{"formula": "CaHg2Cd2S5", "sg": "Imm2", "xc": "DFT (PBEsol)", "calculated E_g [eV]": 0.6}
{"formula": "SNF", "sg": "#114", "case": "at 4 GPa", "xc": "DD-r2SCANH", "calculated E_g [eV]": 6.0}
{"formula": "ilmenite-type zinc tin trioxide", "xc": "GW (G0W0@r2SCAN)", "calculated E_g [eV]": 3.5, "lab value": "band gap 3.7 eV (powder, optical absorption)"}
{"formula": "ZnAsS3", "sg": "#12", "case": "on the lattice of ZnPS3", "xc": "rVV10", "calculated E_g [eV]": 1.2}
{"formula": "CsKPdGe2", "sg": "#187", "case": "+2% biaxial strain in the (10-10) plane, other dimensions held", "xc": "DFT (PBEsol)", "calculated E_g [eV]": 0.4}
{"formula": "CdZn4Se4Te", "sg": "Cm", "case": "on the lattice of MgZn4Se4Te", "xc": "r2SCANh+SOC", "calculated E_g [eV]": 1.9}
{"formula": "ScAlN2", "sg": "#59", "xc": "HSE12", "calculated E_g [eV]": 2.3}
{"formula": "Sn2PtSe6", "sg": "P-31m", "case": "+1.5% biaxial strain in the (0001) plane, other dimensions held", "xc": "LDA (VWN)", "calculated E_g [eV]": 0.7}
{"formula": "caesium nitrite (CsNO2)", "sg": "#38", "xc": "HSE06 hybrid DFT", "calculated E_g [eV]": 4.4}
{"formula": "LiSrCuF6", "sg": "#149", "xc": "mBEEF", "calculated E_g [eV]": 2.0}
{"formula": "wurtzite zinc telluride", "case": "+2.4% biaxial strain in the (10-10) plane, other dimensions held", "xc": "r2SCAN meta-GGA", "calculated E_g [eV]": 1.5, "lab value": "ZnTe (P63mc): band gap 2.3 eV (nanostructure, micro-photoluminescence of single nanowires at room temperature)"}
{"formula": "Sn2GeSi7", "sg": "#160", "xc": "DFT-LDA", "remark": "doubtful: the gap is so narrow that the bands may be crossed or inverted", "calculated E_g [eV]": 0.1}
{"formula": "Ga3AsBi2", "sg": "#119", "case": "on the lattice of Ga3AsSb2", "xc": "HISS", "calculated E_g [eV]": 0.0}
{"formula": "Sc2AlN3", "sg": "#71", "case": "at 10 GPa", "xc": "PBEsol0", "calculated E_g [eV]": 2.0}
{"formula": "Al4P2AsSb", "sg": "#82", "xc": "M08-HX", "calculated E_g [eV]": 3.7}
{"formula": "LuMnNO", "sg": "P4/mmm", "xc": "vdW-DF2", "remark": "not the ground state", "calculated E_g [eV]": 0.0}
{"formula": "Sr2CoO3", "sg": "#71", "xc": "HSE06 hybrid DFT", "remark": "doubtful", "calculated E_g [eV]": 2.3}
{"formula": "anatase hafnium(IV) oxide", "case": "-2% uniaxial strain along [001]", "xc": "WC", "calculated E_g [eV]": 4.4, "lab value": "unstrained HfO2 (amorphous): band gap 5.7 eV (electron energy loss spectroscopy)"}
{"formula": "GdSiO", "sg": "C2/m", "case": "-1% uniaxial strain along [11-20]", "xc": "HSE06 hybrid DFT", "calculated E_g [eV]": 1.1}
{"formula": "Mg4CdTe5", "sg": "I-4m2", "xc": "TM", "calculated E_g [eV]": 2.3}
{"formula": "SrCaSe4", "sg": "#5", "xc": "DFT (PBEsol)", "calculated E_g [eV]": 0.3}
{"formula": "MgS", "sg": "P4/nmm", "xc": "HSE06+D3", "calculated E_g [eV]": 3.7}
{"formula": "Ta2W2Ag", "sg": "#139", "case": "on the lattice of Ta2W2Ru", "xc": "vdW-DF2", "calculated E_g [eV]": 0.0}
{"formula": "Zr2TiAg3Zn3In3", "sg": "#35", "xc": "SOGGA", "calculated E_g [eV]": 0.0}